Simulation summary

When orthorhombic MgCd2HgS4 (Amm2) is calculated with WC, the calculated smallest direct gap is 0.786 eV.
When rhombohedral Y2In2AlN5 (R-3m) is calculated with vdW-DF, the calculated smallest direct gap is 1.691 eV.
When monoclinic K2Li2PtO4 (C2/m) (uniaxial strain ε = +0.5% along [001]) is calculated with DSH, the calculated smallest direct gap is 5.051 eV.
We ran HSE06 on tetragonal TiSnO4 (I-4m2) (ε_biax = +4.5% in the (001) plane, all other strains zero) and found that its calculated smallest direct gap is 3.943 eV.
When rhombohedral WMoS4 (R3m) is calculated with evGW0@r²SCAN, the calculated smallest direct gap is 2.291 eV. Measurements on WMoS4 (alloy, P63/mmc) find a smallest direct gap of 1.92 eV (80 K, reflectance).
We ran LDA on MgB2GeN4 (I-42m) (+2.4% uniaxial strain along [100], other dimensions held) and found that its calculated smallest direct gap is 3.148 eV.
We ran r²SCAN+SOC on tetragonal Ag2Cu2TiSe4 (I-42m) and found that its calculated smallest direct gap is 1.611 eV.
We ran DD-r²SCANH on tetragonal BSi2P (I-42d) and found that its calculated smallest direct gap is 0.990 eV.